Simulation summary

[vdW-DF] Nb5WCo4 in P4/mmm: volume = 15.4 Å³/atom
[PET-OMat-S (machine-learned potential)] RbCd4P2As in R-3m: volume = 26.9 Å³/atom
[r2SCAN meta-GGA] MnTiO4 in #14: volume = 9.8 Å³/atom
[r2SCAN meta-GGA] Ag2CaO4 in #88: volume = 12.7 Å³/atom
[r2SCAN meta-GGA] Ir7Nb5 in #25, +2.4% biaxial strain in the (001) plane: volume = 16.0 Å³/atom
[r²SCAN+rVV10] ZnSe (zinc selenide) in #139: volume = 22.4 Å³/atom; vs experiment: ZnSe (F-43m): volume = 22.76 Å³/atom (diffraction)
[PET-OMat-S (machine-learned potential)] NiCo in Pm-3m: volume = 10.9 Å³/atom
[DFT (PBEsol)] ScSiO in #166: volume = 14.4 Å³/atom
[r2SCAN meta-GGA] Ac2Lu4O8IBr in I4/mmm: volume = 18.9 Å³/atom
[rVV10] C12H12S4 in #14, at 2 GPa: volume = 9.2 Å³/atom; vs experiment: C12H12S4 (P21/c) at ambient pressure: volume = 10.66 Å³/atom (296 K, diffraction)
[r2SCAN meta-GGA] BiZrEr in #129: volume = 27.3 Å³/atom
[r2SCAN meta-GGA] AlTa5 in #65: volume = 17.7 Å³/atom